First-principles data

When chalcopyrite CdSiAs2 (space group I-42d) is calculated with PBEsol, the atomic volume is 23.8 Å³ per atom.

We ran PBEsol on Na9Si4 (space group Cmcm) and found that its atomic volume is 23.5 Å³ per atom.

We ran MACE-MPA-0+D3(BJ) (machine-learned potential) on Pb3ZrTi2O9 (space group Pm) (-0.5% uniaxial strain along [010]) and found that its atomic volume is 13.6 Å³ per atom.

Experiment gives AlAs (F-43m) a volume of 22.67 Å³/atom (diffraction). We ran r2SCAN on AlAs (space group R-3m) and found that its atomic volume is 18.2 Å³ per atom.